Calculated properties

boron monoselenide (BSe), freestanding sheet, bilayer, 0° twist, Se atop B
functional: r2SCAN+rVV10
theoretical VBM–CBM gap: 2.64 eV

ZrTaSiGe3 in Pmm2, no. 25, superlattice, 2/2 stacking
functional: HSE06 hybrid DFT
theoretical VBM–CBM gap: 0.00 eV

ZrV2C in Cmcm
functional: optB88-vdW
theoretical VBM–CBM gap: 0.00 eV

SrPbH2O2ClBr in P3m1, no. 156, superlattice, 2/2 stacking
functional: HSE06 hybrid DFT
theoretical VBM–CBM gap: 3.91 eV

NbMoWAl in P4/mmm, no. 123, superlattice, 1/1 stacking
functional: HSE06 hybrid DFT
theoretical VBM–CBM gap: 0.00 eV

Pb2SeS in R-3m, no. 166, superlattice, 1/1 stacking
functional: HSE06 hybrid DFT
theoretical VBM–CBM gap: 0.83 eV
lab value: PbS0.5Se0.5 (alloy, Fm-3m): band gap 0.33 eV (300 K)

Pb3Se2I2 in C2/m
functional: HSE06 hybrid DFT
theoretical VBM–CBM gap: 1.82 eV

La2Au2AlInGa4 in Pmm2, no. 25, superlattice, 1/1 stacking
functional: SCAN+rVV10
theoretical VBM–CBM gap: 0.00 eV

Ta3FeNi in Cmmm, no. 65, superlattice, 1/1 stacking
functional: HSE06 hybrid DFT
theoretical VBM–CBM gap: 0.00 eV

TaWRu4In2 in R-3m, no. 166, superlattice, 1/1 stacking
functional: HSE12s
theoretical VBM–CBM gap: 0.00 eV

CoAlSi in P4/nmm, no. 129
functional: r2SCAN meta-GGA
theoretical VBM–CBM gap: 0.00 eV

GeSeS in Pmmn, 4 + 4 superlattice
functional: HSE06+D3(BJ)
theoretical VBM–CBM gap: 1.03 eV

Sr2Ni2Cu2SiGe in P3m1, 1 + 1 superlattice
functional: AM05
theoretical VBM–CBM gap: 0.00 eV

AgIn3SbAsSe2 in Pm, no. 6, superlattice, 2/2 stacking
functional: M06-SX
theoretical VBM–CBM gap: 0.25 eV

MnCu5 in Amm2, no. 38
functional: DFT (PBEsol)
remark: not the ground state
theoretical VBM–CBM gap: 0.00 eV

Ta6WIr5 in Cmmm, no. 65
functional: HISS
theoretical VBM–CBM gap: 0.00 eV

CoPb2 in I4/mcm
functional: HSE06 hybrid DFT
theoretical VBM–CBM gap: 0.00 eV

CuBS2 in I-42d
functional: HSE06 hybrid DFT
theoretical VBM–CBM gap: 2.77 eV
lab value: band gap 3.61 eV (powder, UV-Vis diffuse reflectance)

Pt2Ge2TeSe in P21, 2 + 2 superlattice
functional: TASK
theoretical VBM–CBM gap: 0.41 eV

V4Mo2MnFe in Pmm2, no. 25
functional: HISS
theoretical VBM–CBM gap: 0.00 eV

Y3PSbAs in P4/mmm, no. 123, superlattice, 1/1 stacking
functional: HSE06 hybrid DFT
theoretical VBM–CBM gap: 0.00 eV

NbMoS4 in R3m, no. 160, superlattice, 2/2 stacking
functional: HSE06+D3(BJ)
theoretical VBM–CBM gap: 0.00 eV

CsRbCd2Sb2 in P4mm, no. 99
functional: DFT (PBEsol)
theoretical VBM–CBM gap: 0.00 eV

Tm2PdPtSb2 in P-4m2, no. 115, superlattice, 1/1 stacking
functional: HSE06 hybrid DFT
remark: doubtful
theoretical VBM–CBM gap: 0.31 eV